| crystal | space group | system | method | remark | result | expt. |
|---|---|---|---|---|---|---|
| NiPdSi2 | Pmc21 | - | DFT (LDA) | - | electronic DOS in a window of about ±0.2 eV centered on the Fermi energy 0.260 states/eV per atom | - |
| YCl | - | ultrathin sheet, both in-plane lattice constants changed by -1.2% | DFT-PBEsol | - | electronic DOS in a window of about ±0.2 eV centered on the Fermi energy 1.444 states/eV per atom; strain energy Es 1.812 meV atom⁻¹; mean normal membrane stress (tension positive) -1.042 N/m | - |
| Nb3CP2 | R32 | - | BLYP | - | electronic DOS in a window of about ±0.2 eV centered on the Fermi energy 0.734 states/eV per atom | - |
| TiFeLaPbO6 | F-43m | - | DFT-PBEsol | - | electronic DOS in a window of about ±0.2 eV centered on the Fermi energy 0.395 states/eV per atom; spin polarisation near the Fermi level -99.97 %; largest on-site spin moment 0.925 μB | - |
| HfNbCN | P3m1 | - | DFT (r2SCAN) | - | electronic DOS in a window of about ±0.2 eV centered on the Fermi energy 0.148 states/eV per atom | - |
| Pd2BaP2 | P4/mmm | at a pressure of 2 GPa | DFT-PBEsol | - | electronic DOS in a window of about ±0.2 eV centered on the Fermi energy 0.335 states/eV per atom | - |
| InNiLi2 | F-43m | - | DFT (r2SCAN) | - | electronic DOS in a window of about ±0.2 eV centered on the Fermi energy 0.439 states/eV per atom; mean magnitude of the group velocity on the Fermi surface 7.182 10⁵ m/s | - |
| Hg3Bi2 | P-3m1 | - | DFT-PBE | - | electronic DOS in a window of about ±0.2 eV centered on the Fermi energy 0.318 states/eV per atom | - |
| dyscrasite (Ag3Sb) | Pmm2 | uniaxial strain ∥ [100]: +1.6%, transverse dimensions constant | DFT (LDA) | - | electronic DOS in a window of about ±0.2 eV centered on the Fermi energy 0.270 states/eV per atom; mean magnitude of the group velocity on the Fermi surface 9.366 10⁵ m/s; strain energy Es 2.079 meV atom⁻¹; uniaxial tensile stress (negative in compression) 2.076 GPa | - |
| Sn5C4Ge | R3m | -1.5% biaxial strain in the (0001) plane | DFT (LDA) | - | electronic DOS in a window of about ±0.2 eV centered on the Fermi energy 0.226 states/eV per atom | - |
| δ-NbN | - | - | BLYP | - | electronic DOS in a window of about ±0.2 eV centered on the Fermi energy 0.551 states/eV per atom; polycrystalline shear modulus in the Voigt-Reuss-Hill approximation 105.3 GPa; modulus of elasticity (Hill average) 280.3 GPa; single-crystal elastic constant C11 538.9 GPa; single-crystal elastic constant C12 144.1 GPa; single-crystal elastic constant C44 67.28 GPa | shear modulus 165 GPa (Voigt average of elastic constants measured by neutron scattering), Young's modulus 400 GPa (sound velocity), C11 608 GPa (295 K, neutron scattering), C12 134 GPa (295 K, neutron scattering), C44 117 GPa (295 K, neutron scattering) |
| TaZrS3Te | P3m1 | - | r²SCAN+D3(BJ)-ATM | - | electronic DOS in a window of about ±0.2 eV centered on the Fermi energy 0.663 states/eV per atom | - |
| Si3GeSn2 | Imm2 | - | DFT (LDA) | - | electronic DOS in a window of about ±0.2 eV centered on the Fermi energy 0.079 states/eV per atom | - |
| W3Ta5 | Cmm2 | - | DFT-PBEsol | - | electronic DOS in a window of about ±0.2 eV centered on the Fermi energy 0.848 states/eV per atom | - |
| WReS4 | P-6m2 | - | rev-vdW-DF2 | - | electronic DOS in a window of about ±0.2 eV centered on the Fermi energy 0.543 states/eV per atom; spin polarisation near the Fermi level 14.72 %; largest on-site spin moment 0.404 μB | - |
| MoNb2TiN4 | P-3m1 | ε_biax = -0.5% in the (0001) plane | DFT-PBEsol | - | electronic DOS in a window of about ±0.2 eV centered on the Fermi energy 0.396 states/eV per atom; strain energy Es 1.211 meV atom⁻¹; ⟨σ∥⟩ (tension positive) -3.519 GPa | - |
| Ag7Li | Fm-3m | - | DFT-PBE | doubtful: the k-mesh, or the interpolation on it, may be too coarse | electronic DOS in a window of about ±0.2 eV centered on the Fermi energy 0.289 states/eV per atom | - |
| layered perovskite MoSr2O4 | - | -2.4% strain applied along the [110] axis | DFT-PBEsol | - | electronic DOS in a window of about ±0.2 eV centered on the Fermi energy 0.330 states/eV per atom; strain energy Es 4.448 meV atom⁻¹; uniaxial tensile stress (negative in compression) -4.260 GPa | - |
| SnGaV6 | Pm-3 | ferromagnetic order | DFT-PBEsol | - | electronic DOS in a window of about ±0.2 eV centered on the Fermi energy 1.577 states/eV per atom; spin polarisation near the Fermi level -21.56 %; largest on-site spin moment 0.199 μB | - |
| Heusler InNi2Mg | - | - | DFT-PBEsol | - | electronic DOS in a window of about ±0.2 eV centered on the Fermi energy 0.583 states/eV per atom; mean magnitude of the group velocity on the Fermi surface 5.874 10⁵ m/s; orientationally averaged unscreened plasma frequency 6.638 eV; orientationally averaged ρλ figure of merit 7.495 10⁻¹⁶ Ω m² | - |
| TiPdSi2 | P21/m | - | revPBE | - | electronic DOS in a window of about ±0.2 eV centered on the Fermi energy 0.345 states/eV per atom | - |
| Si5C3 | R3m | at 2 GPa | DFT (r2SCAN) | - | electronic DOS in a window of about ±0.2 eV centered on the Fermi energy 0.265 states/eV per atom | - |
| AlCuTi2 | Pmmm | - | PW91 | - | electronic DOS in a window of about ±0.2 eV centered on the Fermi energy 1.012 states/eV per atom | - |
| HfTe2 | P-3m1 | -1.2% strain applied along the [0001] axis | LDA (VWN) | - | electronic DOS in a window of about ±0.2 eV centered on the Fermi energy 0.308 states/eV per atom; mean magnitude of the group velocity on the Fermi surface 5.188 10⁵ m/s | - |
| Ti2AlC MAX phase | P63/mmc | - | LDA (VWN) | - | electronic DOS in a window of about ±0.2 eV centered on the Fermi energy 0.350 states/eV per atom | - |
| MoP | P63/mmc | atoms initially in the NiAs-type arrangement | TPSS | - | electronic DOS in a window of about ±0.2 eV centered on the Fermi energy 0.425 states/eV per atom; mean magnitude of the group velocity on the Fermi surface 5.944 10⁵ m/s | - |
| ordered Sn0.5Ge0.5 | Imm2 | ε_biax = +2% in the (010) plane | DFT (LDA) | doubtful | electronic DOS in a window of about ±0.2 eV centered on the Fermi energy 0.139 states/eV per atom | - |
| Ti2PtNiSi4 | Pm | - | DFT-PBEsol | - | electronic DOS in a window of about ±0.2 eV centered on the Fermi energy 0.310 states/eV per atom | - |
| rock-salt VC | Fm-3m | - | rSCAN | - | electronic DOS in a window of about ±0.2 eV centered on the Fermi energy 0.543 states/eV per atom; mean magnitude of the group velocity on the Fermi surface 4.845 10⁵ m/s | - |
| fcc In | - | - | DFT-PBEsol | - | electronic DOS in a window of about ±0.2 eV centered on the Fermi energy 0.456 states/eV per atom; mean magnitude of the group velocity on the Fermi surface 14.56 10⁵ m/s | - |
| NiAgPt2 | R-3m | - | WC | doubtful | electronic DOS in a window of about ±0.2 eV centered on the Fermi energy 1.128 states/eV per atom | - |
| NiPtGeSi | Pm | - | DFT (r2SCAN) | - | electronic DOS in a window of about ±0.2 eV centered on the Fermi energy 0.233 states/eV per atom | - |